DFT results

HSE run on NiSi (Pmmn), strained +3.6% in shear between [100] and [001] finished: theoretical band gap = 0.00 eV [expt.: unstrained NiSi (Pnma): band gap 0 eV (a metal, no gap)]
r²SCAN run on FeCoPd₄Ni₁₀ (C2/m) finished: theoretical band gap = 0.00 eV
HSE run on Si₂S₃ (R-3), using the Ge₂S₃ cell parameters finished: theoretical band gap = 0.99 eV
r²SCAN+D3(BJ) run on SeO2 (P42/mbc) finished: theoretical band gap = 3.97 eV
r²SCAN run on cubic CsPbBr3 (Pm-3m) finished: theoretical band gap = 2.06 eV
HSE run on MoSi₇C₈ (P3m1) finished: theoretical band gap = 0.00 eV
B3LYP+SOC run on Ba4CaO5 (I4/m) finished: theoretical band gap = 3.94 eV
TPSS run on CoSnO₃ (R-3), ε_[0001] = -3%, uniaxial finished: theoretical band gap = 0.45 eV
HISS run on SrLaFe₂O₅ (P4/mmm) finished: theoretical band gap = 0.00 eV
DD-RSH-CAM run on Cu2HPSe4 (P1) finished: theoretical band gap = 1.25 eV
r²SCAN run on RaAgSF (P4/nmm) finished: theoretical band gap = 1.68 eV
HISS run on La4Al2O (I4/mmm), +1.2% shear strain between [110] and [001] finished: theoretical band gap = 0.00 eV
HSE run on Sb₄Al₃P₆As (R3m) finished: theoretical band gap = 0.00 eV
GGA-PBEsol run on CsNa₂Au₃Sb₂ (R-3m) (remark: doubtful: the gap is so narrow that the bands may be crossed or inverted) finished: theoretical band gap = 0.08 eV
PBE0-1/3 run on As2S2Se (Pnnm) finished: theoretical band gap = 1.42 eV [expt.: As2S2Se (amorphous): optical gap 2.1 eV]
revTPSS run on Pd₅Al (Pmmn) finished: theoretical band gap = 0.00 eV
HSE run on PbZnSeTe (Cc), using the CdZnSeTe cell parameters finished: theoretical band gap = 0.93 eV
HSE06+D3 run on C₃H₁₂GaN (R3m) finished: theoretical band gap = 6.87 eV
WC run on Cd₃MgS₂Se₂ (Cmmm), ε_[010] = +1%, uniaxial finished: theoretical band gap = 0.00 eV
GGA-PBEsol run on TiTaCo (Fmmm), +1.5% (010) biaxial strain finished: theoretical band gap = 0.00 eV
rev-vdW-DF2 run on TeP₂O₆F₂ (P-3) finished: theoretical band gap = 3.75 eV
mBEEF run on FeBr₃ (R-3), P = 1 GPa finished: theoretical band gap = 1.05 eV
HSE run on ScAgSnS₄ (Imma) finished: theoretical band gap = 0.95 eV
r²SCAN+D3(BJ) run on TaMo₃S₇Te (P3m1) finished: theoretical band gap = 0.00 eV
HSE run on Lu₃TiSn₂N₂ (P3m1) finished: theoretical band gap = 0.00 eV
r²SCAN run on MgLa2CoO6 (R-3) finished: theoretical band gap = 0.00 eV
PBEsol+DMFT run on RuIrO₄ (Cmmm), +3% [010] uniaxial strain, lateral dimensions fixed finished: theoretical band gap = 0.00 eV
N12 run on Au2In3Sb2 (Fmm2), at 6 GPa finished: theoretical band gap = 0.00 eV
vdW-DF2 run on Cu₃AsSeS₃ (Ama2) finished: theoretical band gap = 0.00 eV
LDA run on delafossite ScAgO₂ (R-3m) finished: theoretical band gap = 2.08 eV [expt.: optical gap 3.8 eV (powder, diffuse reflectance)]
PBE0 run on ordered AlAs₀.₅Sb₀.₅ (Aem2), using the Ga₂AsSb cell parameters finished: theoretical band gap = 2.29 eV
LDA run on Hf₂N (I4₁/amd) finished: theoretical band gap = 0.00 eV